| Formula | Space group | Case | measured | Functional | Remark | Result |
|---|---|---|---|---|---|---|
| Cd2Sn2As3Sb | C2 | neutral Sn-on-Sb antisite, 32-atom cell | - | HLE16 | - | maximum atom-resolved spin moment 0.352 μB |
| Cs$_{4}$LiNi$_{5}$S$_{8}$ (cesium lithium nickel sulfide) | Cm, no. 8 | far pair | - | r2SCAN+rVV10 | - | maximum atom-resolved spin moment 0.289 μB |
| NdTlSe$_{2}$ (neodymium thallium selenide) | R-3m, no. 166 | (11-20) slab, 4.2 Å film | - | MS0 | not the ground state | maximum atom-resolved spin moment 2.615 μB |
| Pd9Ni2Te | P4/mmm | neutral Pd vacancy (site 4 of 4), 24-atom cell | - | HSE06 hybrid DFT | - | maximum atom-resolved spin moment 1.564 μB |
| MgMnHfSe$_{4}$ (magnesium manganese hafnium selenide) | Imma, no. 74 | - | - | BEEF-vdW | - | maximum atom-resolved spin moment 4.226 μB |
| Ba4PI5 | P-1 | Te substituting for I (site 3 of 3), 1 in 15 | - | TASK | doubtful: differences from other cells or methods may come from unequal k-meshes, smearings or other settings | maximum atom-resolved spin moment 0.362 μB |
| BaMnWO6 | P312 | - | - | LDA+U | - | maximum atom-resolved spin moment 2.843 μB |
| CaFeO$_{2}$Cl | C2/m, no. 12 | - | - | r2SCAN+rVV10 | not the ground state | maximum atom-resolved spin moment 3.925 μB |
| CoPtF6 | P-31c | - | - | r2SCAN+SOC | - | maximum atom-resolved spin moment 2.742 μB; largest orbital moment magnitude on any atom 0.067 μB |
| NaGdSe$_{2}$ (sodium gadolinium selenide) | R-3m, no. 166 | (11-20) slab, 4.1 Å film | - | HSEsol | - | maximum atom-resolved spin moment 7.039 μB |
| Mn$_{2}$NiO$_{8}$ (manganese nickel oxide) | P-3, no. 147 | 2D sheet, 1 layer | - | HSE06 hybrid DFT | - | maximum atom-resolved spin moment 1.634 μB |
| K$_{2}$NaAg$_{3}$C$_{6}$N$_{6}$ | P-31m, no. 162 | neutral V$_{\mathrm{N}}$, 36-atom cell | - | r2SCAN meta-GGA | doubtful: differences from other cells or methods may come from unequal k-meshes, smearings or other settings | maximum atom-resolved spin moment 1.672 μB |
| Mg$_{4}$Ag$_{8}$Ga$_{4}$OF$_{27}$ | Pm, no. 6 | - | - | r2SCAN+rVV10 | - | maximum atom-resolved spin moment 0.338 μB |
| vanadyl molybdate | P4/n, no. 85 | - | ordered moment = 0.41 μB (for V, 2 K, neutron powder diffraction) | HSE12 | - | maximum atom-resolved spin moment 0.752 μB |
| Nb$_{2}$VO$_{6}$ (niobium vanadium oxide) | C2/m, no. 12 | - | - | r2SCAN meta-GGA | - | maximum atom-resolved spin moment 2.579 μB |
| KGdTe4 | P4/nbm | (100) surface, 13.5 Å film | - | HSE12s | - | maximum atom-resolved spin moment 7.117 μB |